DFT results

| Crystal | Symmetry | System | Method | Remark | Result | experimental value |
|---|---|---|---|---|---|---|
| PbZn3Se2Te2 | Cm | - | GGA-PBEsol | - | crystallographic density Dx 7.028 g cm⁻³; mean NN distance 2.613 Å; a-axis lattice constant 13.27 Å; b-axis length 3.831 Å; unit-cell edge length c 7.617 Å; angle between the a and c axes of the conventional cell 94.83 deg | - |
| As2H2O6Zr | #164 | - | OFR2 | - | hole effective mass (harmonic mean over directions) 2.086 m0 | - |
| BiNi6V | #123 | -2% isotropic strain within the (001) plane | r²SCAN | - | calculated bandgap energy 0.00 eV | - |
| Ca122 | #164 | - | r²SCAN | not the ground state | crystallographic density Dx 5.201 g cm⁻³; mean NN distance 2.536 Å; a-axis lattice constant 3.921 Å; unit-cell edge length c 7.234 Å; average distance from the Fe site to its 4 nearest neighbors 2.460 Å | - |
| nickel digermanide | #58 | with the lattice vectors of PtGe2 | r²SCAN | - | mean NN distance 2.460 Å; average distance from the Ni site to its 6 nearest neighbors 2.496 Å | - |
| IrBiTe | Pca21 | - | r²SCAN | doubtful: two programs disagree under PBEsol | effective mass of electrons 1.96 m0 | - |
| chalcopyrite magnesium silicon phosphide | - | - | PET-OMAD-S (machine-learned potential) | - | atomic volume 20.7 Å3/atom | volume = 20.65 Å³/atom (diffraction) |
| Mn5Fe | P-62m | - | MACE-MPA-0 (machine-learned potential) | - | formation enthalpy -0.03 eV atom⁻¹ | - |